Simulation summary

1. kagome metal Bi5CsTi3: LAK total magnetic moment per atom 0.00 μB per atom
2. Heusler Co2MnSi: GGA-PBE total magnetic moment per atom 1.25 μB per atom [lab value: saturation moment per atom = 1.268 μB (L2_1 full Heusler, 4 K, neutron diffraction)]
3. CoSc2 in I4/mcm: r²SCAN+D4 (remark: in its own antiferromagnetic order) total magnetic moment per atom 0.00 μB per atom
4. pyrite-type RhSe2 in Pa-3: HSE total magnetic moment per atom 0.33 μB per atom
5. terbium orthoferrite (TbFeO3) in Pnma: r²SCAN (remark: in its own antiferromagnetic order; 4f moments left out) total magnetic moment per atom 0.00 μB per atom
6. cubic CoSe2 in Pa-3: vdW-DF2 total magnetic moment per atom 0.33 μB per atom
7. GdIr2 in Fd-3m: optB86b-vdW total magnetic moment per atom 2.34 μB per atom [lab value: saturation moment per atom = 2.28 μB (cubic Laves)]
8. Ni3S2 in R32: r²SCANh total magnetic moment per atom 0.00 μB per atom
9. perovskite KCoF3 in Pm-3m: r²SCAN+rVV10 (remark: in its own antiferromagnetic order) total magnetic moment per atom 0.00 μB per atom
10. FeRh2Sn in I4/mmm: BLYP total magnetic moment per atom 0.98 μB per atom [lab value: saturation moment per atom = 0.925 μB]
11. cobalt orthosilicate (Co2SiO4) in Pnma: B3LYP total magnetic moment per atom 0.21 μB per atom
12. B3Cd4GdO10 in Cm: optB88-vdW total magnetic moment per atom 0.39 μB per atom
13. NiNb2O6 in Pbcn: r²SCAN+D3 total magnetic moment per atom 0.22 μB per atom
14. lawrencite (ferrous chloride) in R-3m: vdW-DF-cx (remark: in its own antiferromagnetic order) total magnetic moment per atom 0.00 μB per atom [lab value: saturation moment per atom = 1.467 μB (single crystal, in a saturating field, 4.2 K, saturation magnetisation above the metamagnetic transition)]
15. I5LaO16V in P2_1/c: GGA-PBEsol total magnetic moment per atom 0.04 μB per atom
16. CrSb2 in Pnnm: r²SCAN+D4 (remark: in its own antiferromagnetic order) total magnetic moment per atom 0.00 μB per atom [lab value: CrSb2 (I4/mcm): saturation moment per atom = 0.4 μB (saturation moment)]
17. manganese metasilicate (MnSiO3) in P2_1/c: vdW-DF-cx (remark: in its own antiferromagnetic order) total magnetic moment per atom 0.00 μB per atom
18. B2Nd3Ni13 in P6/mmm: HSE06+D3 (remark: in its own antiferromagnetic order; 4f moments left out) total magnetic moment per atom 0.00 μB per atom [lab value: B2Nd3Ni13 (phase not stated): saturation moment per atom = 0.381 μB (4.2 K, at 9 T)]
19. filled skutterudite CeRu4Sb12: revPBE+D3 (remark: in its own antiferromagnetic order) total magnetic moment per atom 0.00 μB per atom
20. VAu2 in Cmcm: RPBE (remark: in its own antiferromagnetic order) total magnetic moment per atom 0.00 μB per atom
21. monazite-type cerium phosphate: HSE06+D3 total magnetic moment per atom 0.17 μB per atom
22. Ba3Gd2P4S16 in Pbcn: HSEsol (remark: in its own antiferromagnetic order) total magnetic moment per atom 0.00 μB per atom
23. B3Cr5 in I4/mcm: r²SCAN0 total magnetic moment per atom 0.26 μB per atom
24. hcp holmium in P6_3/mmc: LDA (remark: 4f moments left out) total magnetic moment per atom 0.00 μB per atom [lab value: saturation moment per atom = 10.34 μB (extrapolated to 0 K)]